Measurements on AgMgSb (I-4c2) find a transverse speed of sound of 1.715 km/s. Measurements on AgMgSb (phase not stated) find a longitudinal speed of sound of 3708 m/s (polycrystal). When AgMgSb [F4̄3m, no. 216] is calculated with PET-OMAD-S (machine-learned potential), the longitudinal sound velocity vl (polycrystalline) is 3.632 km/s, the shear sound speed (polycrystalline) is 1.564 km/s and the Debye temperature from elastic constants is 186.2 K.
When rock-salt SSc (pressurized to 5 GPa) is calculated with PET-OMAD-S (machine-learned potential), the longitudinal sound velocity vl (polycrystalline) is 7.355 km/s, the shear sound speed (polycrystalline) is 4.064 km/s and the Debye temperature from elastic constants is 531.8 K.
Measurements on unstrained AlLiO2 (phase not stated) find a Debye temperature of 676 K (calorimetric, low-temperature heat capacity). We ran DFT (PBEsol) on layered alpha-AlLiO₂ (+1.6% biaxial strain parallel to (112̄0)) and found that its longitudinal sound velocity vl (polycrystalline) is 8.872 km/s, its shear sound speed (polycrystalline) is 5.387 km/s and its Debye temperature from elastic constants is 875.6 K.
When HfNTi [Pmn2₁, no. 31] is calculated with r2SCAN meta-GGA, the longitudinal sound velocity vl (polycrystalline) is 6.093 km/s, the shear sound speed (polycrystalline) is 3.483 km/s and the Debye temperature from elastic constants is 480.0 K.